Simulation summary

bismuth oxide (Bi$_2$O$_3$) in C2/m, monoclinic; r2SCAN+D4; bulk elastic modulus 60 GPa; vs experiment: Bi2O3 (alpha, monoclinic, P21/c): bulk modulus = 85.4 GPa (powder, 300 K, high-pressure synchrotron XRD)
GdSc$_{22}$AlTe$_{12}$S$_{24}$ in Pmm2, orthorhombic; r2SCAN+rVV10; theoretical density 3.84 g/cc; energy relative to the most stable decomposition products 58 meV atom⁻¹; atomization energy per atom 5.28 eV/atom
Ba$_2$NiRhP$_2$ in Cmc2$_1$, orthorhombic, (100) facet; DFT-r2SCAN; surface formation energy 0.56 J m-2
WNi$_5$Cu$_3$ in Amm2, orthorhombic, (001) facet; DFT-r2SCAN (remark: on the second side of (001), next to Cu); r2SCAN E$_{act}$ for H$_2$O_ads dissociation 0.90 eV; r2SCAN H$_2$O(g) dissociative chemisorption barrier 0.55 eV; final-state energy for H$_2$O dissociation onto adjacent sites (r2SCAN) -0.26 eV; transition-state energy E$_{TS}$ for dissociative adsorption of H$_2$O (r²SCAN) 0.55 eV